Computed values

hybrid DFT (HSE06) gives pyrochlore holmium stannate (remark: 4f levels left out) a computed direct gap Eg^dir of 4.53 eV and a computed Eg^SOC of 4.52 eV.

G0W0@r2SCAN (with r2SCAN's spin-orbit coupling added) gives Cd3BeTe4 in P-43m, #215 a smallest direct bandgap in single-shot GW (G₀W₀) with spin–orbit effects of 2.13 eV and a computed difference between the direct and fundamental band gaps (G0W0+SOC) of 0.00 eV.

r2SCAN+rVV10 gives Mg4VO5 in I4/m a formation energy of -2.88 eV/atom.

r2SCAN+rVV10 predicts that LaSeS5 in P1, #1 has a formation energy of -0.73 eV/atom.

DFT (r2SCAN) gives cristobalite-type boron arsenate in I-4, #82 a high-frequency dielectric constant ε∞ (r2SCAN) of 2.90.

r2SCAN+U+rVV10 predicts that rock salt manganese(II) oxide in Fm-3m, #225 has a net magnetic moment μ of 0.00 Bohr magnetons per atom.

DFT (r2SCAN) predicts that the (211) surface of TiMo2B2 in P4/mbm has a work function of 4.05 eV.

DFT (r2SCAN) gives cubic aluminum fluoride an average volume per atom of 11.6 Å³/atom. When AlF3 (R-3c) is measured, the volume is 10.90 Å³/atom (diffraction).